r2SCAN run on (010)-oriented MgZn3O4 surface (space group No. 26) finished: ionisation energy = 5.94 eV
HSE06 run on PbTi2O6 (space group No. 60) finished: calculated Eg^dir = 3.44 eV, calculated band gap with SOC = 3.37 eV
r2SCAN+U run on (411)-oriented Gd2Ni2O5 surface (space group No. 46) finished: surface energy σ = 1.12 J m-2
r2SCAN run on Ag24Mg7SnF48 (space group No. 2) (remark: the magnetic order is undecided) finished: largest atomic magnetic moment = 0.53 Bohr magnetons, μ_0M_s = 0.07 T, spin polarization ratio at the Fermi energy (absolute value) = 99 %, magnetic energy difference ΔE = E_other − EFM (lowest-energy other order) = 2 meV per magnetic atom
r2SCAN+rVV10 run on FeAsS (space group P21/c) finished: formation energy = -0.41 eV/atom
r2SCAN run on Y2Cu2Ge3 (space group No. 63) finished: formation energy = -0.68 eV/atom
r2SCAN run on (11-21)-oriented ScMoSi surface (space group No. 189) finished: surface energy σ = 1.91 J m-2
r2SCAN run on TiAlSi (space group No. 63) finished: formation energy = -0.50 eV/atom
r2SCAN run on CoAl4 (space group No. 65), silicon interstitial finished: total magnetic moment of the cell with one extra Si atom relative to the pristine cell = 0.00 Bohr magnetons
PBEsol ΔSCF, scaled to measurement run on olivine-type Ca2SiS4 finished: predicted lowest Ce³⁺ 4f → 5d excitation energy = 2.79 eV
r2SCAN run on KNaTiO3 (space group No. 15), neutral missing oxygen atom, O-rich finished: formation energy = 6.13 eV
r2SCAN run on Rh2Al5 (space group No. 194) finished: density ρ = 5.35 g/cc, decomposition energy ΔEd (compound minus competing phases) = -35 meV atom⁻¹, E_coh = 4.92 eV/atom, Fermi-level density of states = 0.08 per eV per atom
r2SCAN run on (20-21)-oriented NdPt3Ga2 surface (space group No. 191) finished: electron work function = 4.09 eV
r2SCAN run on Ti2GeN (space group No. 194) finished: K0 = 180 GPa
r2SCAN run on BaSr2(PO4)2 (space group No. 166) finished: total magnetic moment per atom = 0.00 Bohr magnetons per atom
HSE06 run on La3SbN2 (space group No. 59) finished: calculated Eg^dir = 0.22 eV, calculated band gap with SOC = 0.24 eV
r2SCAN+rVV10 run on Tl2HgSiTe4 (space group I-42m) finished: cell volume per atom = 31.4 Å^3/atom
r2SCAN0 run on Sr7CuZr8(BO3)16 (space group P1) (remark: the magnetic order is undecided) finished: total magnetic moment per atom = 0.01 Bohr magnetons per atom
r2SCAN run on (010)-oriented CrB-type TaB surface finished: surface energy σ = 3.38 J m-2
r2SCAN run on half-Heusler YPtBi finished: density ρ = 10.86 g/cc, decomposition energy ΔEd (compound minus competing phases) = -172 meV atom⁻¹, E_coh = 5.19 eV/atom, Fermi-level density of states = 0.01 per eV per atom
r2SCAN run on NbW5 (space group No. 65), sulfur interstitial (remark: sensitive to the k-mesh) finished: binding energy for single-S insertion = -4.13 eV
r2SCAN+rVV10, without spin-orbit coupling, at 300 K run on BaInAlSe4 (space group No. 125) finished: DOS effective mass of electrons mde = 0.32 m_0, m*_DOS,h = 2.24 m_0
HSEsol run on Al2SiTe (space group No. 122) finished: calculated energy band gap = 1.49 eV
r2SCAN+rVV10 run on Nb2CS MAX phase (space group No. 194) finished: total magnetic moment per atom = 0.00 Bohr magnetons per atom
r2SCAN run on (001)-oriented Sr2TcO4 surface (space group No. 139) finished: ionisation energy = 2.60 eV
r2SCAN+U run on LiCr(CO3)2 (space group R-3) finished: elongation ratio of the Wulff shape = 1, degree of flatness of the equilibrium particle shape = 1.92, area fraction of the dominant facet family in the Wulff shape = 45 %, mean surface energy of the equilibrium morphology = 0.63 J m-2, ΔEf (5 nm particle) = -1.885 eV/atom, equilibrium crystal shape (ECS) sphericity Ψ = 0.85
r2SCAN run on δ-Cr, Ge in dilute solid solution finished: relaxation volume of Ge on the Cr site = 1.5 Å^3
r2SCAN run on (130)-oriented TiGeSi surface (space group No. 63) finished: electron work function = 4.26 eV
r2SCAN run on (21-31)-oriented Zr2PtAl3 surface (space group No. 166) finished: electron work function = 3.91 eV
r2SCAN run on wurtz-stannite Cu2MgSiSe4 finished: calculated Eg^dir = 1.34 eV
r2SCAN run on W2Mo (space group Fmmm), (010) surface finished: surface energy σ = 3.36 J m-2
r2SCAN run on Y3AgN (space group Imma) finished: shear elastic modulus = 46 GPa, Young's modulus = 117 GPa